Simulation summary

Ag1 Ba1 H1 O1 [P4/nmm, No. 129] was studied in r2SCAN meta-GGA, where its DOS within ~0.2 eV of EF equals 0.091 states/eV per atom. Zr2VAl3 [R-3m] (-2.4% uniaxial strain along [0001]) was studied in HSE06 hybrid DFT (remark: doubtful), where its average volume per atom equals 17.6 Å³ per atom. Ag2 In2 Se5 Te1 Zr2 [Pm, No. 6] was studied in PET-MAD-S 1.6 (machine-learned potential), where its Hill-averaged shear modulus GH equals 12.44 GPa, its Hill-averaged Young's modulus equals 32.88 GPa, its highest Gamma-point phonon wavenumber of the calculated cell equals 229.6 cm^-1, its energy of mixing ΔE_mix (reference states: AgInZrTe3 and AgInZrSe3, both in space group P21/m) equals 18.45 meV per atom, its Poisson's ratio (Hill) equals 0.321 and its polycrystalline longitudinal elastic wave velocity vl equals 2.799 km/s. Within r2SCAN meta-GGA, Ge1 Hf1 Li1 Rh1 [F-43m, No. 216] is found to have a ΔEf of -0.79 eV atom⁻¹. Al3 In2 P2 Sb3 [R3m, No. 160] (1 GPa) was studied in PET-OMat-S (machine-learned potential), where its average volume per atom equals 28.0 Å³ per atom. Within GGA-PBEsol, Al1 Ge1 Ta6 [Pm-3, No. 200] is found to have an average volume per atom of 16.9 Å³ per atom. Al2 As1 Sb1 [P3m1, No. 156] (1 GPa) was studied in r2SCAN meta-GGA, where its (V − V0)/V0 equals -1.514 %. Al3 Co2 Rh1 [Cmmm, No. 65] was studied in BLYP, where its average volume per atom equals 12.7 Å³ per atom. Within GGA-PBEsol, Na2O [Pnma] is found to have an average volume per atom of 13.2 Å³ per atom. Measurements on Na2O (Fm-3m) find a volume of 14.25 Å³/atom (diffraction). Within mBEEF, AgHSe [Aem2] (remark: doubtful: it includes the strain energy of another functional's geometry) is found to have a ΔEf of -0.06 eV atom⁻¹. Pd1 Ti5 [Cmmm, No. 65] was studied in r2SCAN meta-GGA, where its DOS within ~0.2 eV of EF equals 1.237 states/eV per atom. Within GGA-PBEsol, Al2 La1 O6 Y1 [R-3, No. 148] is found to have an average electron effective mass of 0.53 m₀. Within N12-SX, K1 Rb1 Se1 Te1 [P3m1, No. 156] is found to have an average volume per atom of 41.2 Å³ per atom. Within r2SCAN meta-GGA, K2 Rb2 S1 Se1 [Pmn21, No. 31] is found to have an average volume per atom of 34.3 Å³ per atom. Within r2SCAN meta-GGA, rock-salt CaTe [Fm-3m] is found to have an average volume per atom of 32.6 Å³ per atom. When it is measured, the volume is 31.93 Å³/atom (diffraction). In1 S1 Te1 Y1 [R3m, No. 160] was studied in DFT-LDA (remark: without LO-TO splitting), where its highest phonon wavenumber at q = 0 (without LO–TO splitting) equals 239 cm^-1. Within r2SCAN meta-GGA, A15 Mo3Ge is found to have an average volume per atom of 15.1 Å³ per atom. Al2 Ni1 Pt1 [Cm, No. 8] was studied in r2SCAN meta-GGA, where its ΔEf equals -0.80 eV atom⁻¹. Within GGA-PBEsol, As1 P1 Se1 Te1 Zr2 [Cm, No. 8] is found to have an average volume per atom of 20.4 Å³ per atom. Within r2SCAN meta-GGA, dreyerite (BiVO4) ((001) plane strained biaxially by +1.6%, remaining dimensions unchanged) (remark: without LO-TO splitting) is found to have a highest phonon wavenumber at q = 0 (without LO–TO splitting) of 857 cm^-1. Experimentally, unstrained BiVO4 (I41/amd) has a highest zone-centre phonon of 858 cm⁻¹ (Raman). Al1 Pt2 Ti1 [Fm-3m, No. 225] was studied in GGA-PBEsol, where its lowest zone-centre optic mode frequency (negative when imaginary) equals -48.62 cm^-1. Within HSE06 hybrid DFT, trigonal BaSi2 (0.5 GPa) is found to have an average volume per atom of 25.0 Å³ per atom. As measured, BaSi2 (P-3m1) at ambient pressure has a volume of 25.20 Å³/atom (diffraction). glaserite-type Cs3NaMo2O8 was studied in LC-ωPBE, where its theoretical bandgap energy equals 11.99 eV. Within r2SCAN meta-GGA, Al1 C2 Ti1 [P4/mmm, No. 123] is found to have an average volume per atom of 10.0 Å³ per atom. Within SevenNet-0 (machine-learned potential), Hf1 Pd1 Zn2 [P4/mmm, No. 123] is found to have a ΔEf of -0.42 eV atom⁻¹. K2SrIn [P4/mmm] was studied in HISS+SOC, where its DOS within ~0.2 eV of EF equals 0.974 states/eV per atom. Y6InSnC2 [Fm-3m] was studied in GAM, where its DOS within ~0.2 eV of EF equals 0.306 states/eV per atom. Within vdW-DF2, Fe3 Ge1 Ni4 [P4/mmm, No. 123] (8 GPa) is found to have a DOS within ~0.2 eV of EF of 0.723 states/eV per atom, a spin polarization P close to the Fermi level of -50.19 % and a maximum atom-resolved spin moment of 2.619 μ_B. Au3 Ga1 Sr2 [Pmm2, No. 25] was studied in r2SCAN meta-GGA, where its DOS within ~0.4 eV of EF equals 0.498 states/eV per atom. BaPbCu4O6 [C2/m] was studied in GGA-PBEsol, where its incompressibility equals 102 GPa. Within PBEsol on HSE06 bands + spin-orbit coupling, Sc3GaN4 [I4/mmm] (at 7.5 GPa) is found to have a mean mobility of electrons over crystal directions at room temperature of 383.4 cm² V⁻¹ s⁻¹, an ab-plane electron mobility μe at room temperature of 516.3 cm² V⁻¹ s⁻¹, a c-axis electron mobility μn (300 K) of 117.5 cm² V⁻¹ s⁻¹, a Tr(μh)/3 at room temperature of 194.2 cm² V⁻¹ s⁻¹, a basal-plane hole mobility at room temperature of 213.3 cm² V⁻¹ s⁻¹ and a μh along c at room temperature of 156.0 cm² V⁻¹ s⁻¹. Al2 Ge1 N4 Zn1 [I-42m, No. 121] was studied in AFQMC, where its atomisation energy per atom equals 4.977 eV atom⁻¹.